Calculated properties

RPA, on RPBE's structures run on GaCrO3 (space group C2/m), (100) surface, sites: 1 finished: E_ads^RPA(OH) = 0.76 eV
r²SCAN+rVV10 run on Gd3NSe3 (space group Pnma) (remark: the magnetic order is undecided) finished: site magnetic moment (max.) = 6.88 μ_B, magnetisation μ0M = 0.50 T, energy advantage of parallel spin alignment over the best alternative arrangement = -3 meV per magnetic atom
r2SCAN run on SrTa2O6 (space group Pbcn) finished: net magnetization = 0.00 μB per atom
r2SCAN run on Hf3TaNi4InSn3 (space group P-4m2) finished: computed energy band gap = 0.48 eV
G0W0@r²SCAN run on HgPdO2 (space group P21/c) finished: computed smallest vertical QP gap minus fundamental QP gap (G₀W₀ without e–h interaction) = 0.30 eV
r²SCAN+rVV10 run on Hf8Tl3Pb3B4Bi2 (space group Pmm2), nonmagnetic calculation finished: density ρ = 12.24 g/cm³, energy of cohesion = 5.46 eV atom⁻¹, D(EF) = 0.321 per eV per atom
SCAN run on InAl3O6 (space group R3) finished: computed min. direct gap = 4.54 eV
r2SCAN run on BeCdSi2As4 (space group I-4), (100) surface finished: E_vac − E_VBM = 5.05 eV
r²SCAN+rVV10 run on Ag2HgSnTe2S2 (space group C2) finished: modulus of rigidity = 13 GPa, Young's modulus E = 35 GPa
r2SCAN run on Y4Hf5N10 (space group P2/m), (211) face finished: γ_surf = 1.28 J/m^2
HSE06 run on Ac3Si6N11 (space group Pmmn) finished: computed energy band gap = 4.05 eV
r²SCAN+D4 run on SbAsSeS2 (space group P21/c) finished: compression modulus = 18 GPa
r2SCAN run on Mo2MnSi2 (space group P4/mbm), (211) face finished: E_vac − EF = 4.55 eV
HSE06 run on LiBeAl3Si33C36 (space group Cm) finished: computed energy band gap = 3.02 eV
r²SCAN+rVV10 run on NaTaN2 (space group Pmmn), (001) face finished: γ_surf = 0.85 J/m^2
r2SCAN run on Mg4Mo6O15 (space group Fmm2), (010) face finished: E_vac − E_VBM = 6.31 eV
r2SCAN run on CaInGe2Te4 (space group R-3m) finished: modulus of rigidity = 22 GPa, Young's modulus E = 56 GPa
r2SCAN run on Fe2AlGeSi (space group Pmma) finished: formation energy from the elements = -0.14 eV atom⁻¹
HSE06 run on GeAs (space group C2/c) finished: computed energy band gap = 1.83 eV [expt.: GeAs (monoclinic layered, C2/m): band gap 0.8 eV (single crystal, 77 K, scanning tunnelling spectroscopy)]
r2SCAN run on ZrSiSb (space group P4/nmm) finished: density ρ = 6.54 g/cm³, energy relative to competing phases = 24 meV atom⁻¹, energy of cohesion = 4.92 eV atom⁻¹, D(EF) = 0.33 per eV per atom
r2SCAN run on Ag4TiGe3Te8 (space group R-3m), (11-23) face finished: γ_surf = 0.29 J/m^2
r²SCAN+rVV10 run on Nb11Co10Au4Hg4Sn11 (space group Amm2) finished: net magnetization = 0.00 μB per atom
r2SCAN run on NbMnCo2 (space group Imm2), (110) surface finished: E_vac − EF = 4.32 eV
PBEsol run on Ba6Mg23 (space group Fm-3m) finished: average volume per atom = 29.4 Å3/atom
r²SCAN+rVV10 run on NiPd7In2Al2 (space group Pm), (100) face, nonmagnetic calculation finished: γ_surf = 1.78 J/m^2
r2SCAN run on BaPtAu4 (space group P-6m2), (21-31) face finished: γ_surf = 0.93 J/m^2
r2SCAN run on Lu2Hf2N (space group P-3m1) finished: computed energy band gap = 0.00 eV
r²SCAN+rVV10 run on MgAl2Se4 (space group R-3m) finished: density ρ = 3.90 g/cm³, energy relative to competing phases = 23 meV atom⁻¹, energy of cohesion = 4.00 eV atom⁻¹
r²SCAN+rVV10 run on Na3Li(C2O4)2 (space group P1) finished: compression modulus = 41 GPa
r2SCAN run on Pd4PtZnI (space group P4/mmm) finished: net magnetization = 0.00 μB per atom
r²SCAN+rVV10 run on Cu2Hg2CdBe3Al2Te10 (space group C2) finished: shallow-donor binding energy in the hydrogenic effective-mass approximation = 25.2 meV, orbit radius of a donor electron in the hydrogenic model = 24.1 Å, static dielectric constant for point-charge screening = 11.7
HSE06 run on β-OsP4 (space group P-1) finished: computed energy band gap = 1.99 eV [expt.: band gap 0.6 eV (h, triclinic, powder, 450 to 500 K, thermal gap, twice the resistivity activation energy, resistivity vs temperature)]